Computed values

crystal & space group & case & functional & result & experiment \\
\hline
La$_2$CuTiO$_6$ & Fm$\bar{3}$m & - & MACE-MPA-0 (machine-learned potential) & lowest optical phonon frequency at Γ (imaginary shown as negative) -245.1 cm⁻¹ & - \\
TiO$_2$-II & - & - & HSEsol & calculated electronic band gap 4.1 eV & TiO2 (Pbcn): band gap 3.18 eV (powder, nanostructure, valence-loss EELS and UV-VIS diffuse reflectance) \\
RhPtAl$_2$ & P4/mmm & - & r2SCAN & lowest optical phonon frequency at Γ (imaginary shown as negative) 105.6 cm⁻¹ & - \\
Ba2RuTaO6 & Fm-3m & - & PBE & average volume per atom 14 Å³/atom & - \\
ordered HfS$_{0.5}$Se$_{0.75}$Te$_{0.75}$ & P3m1 & in the Ti$_4$S$_2$Se$_3$Te$_3$ lattice & r2SCAN & D(E) averaged from about 0.4 eV below to about 0.4 eV above E$_F$ 0.412 states/eV per atom & - \\
ordered Cs$_{0.5}$Li$_{0.5}$TaO$_3$ & Fm$\bar{3}$m & - & MACE-MPA-0 (machine-learned potential) & average volume per atom 13 Å³/atom & - \\
NaAg$_2$NiF$_6$ & P1 & - & r2SCAN & magnetization M 0.3 Bohr magnetons per atom & - \\
TlSbSTe & Pmm2 & - & rVV10 & ΔE$_f$ -0.2 eV per atom & - \\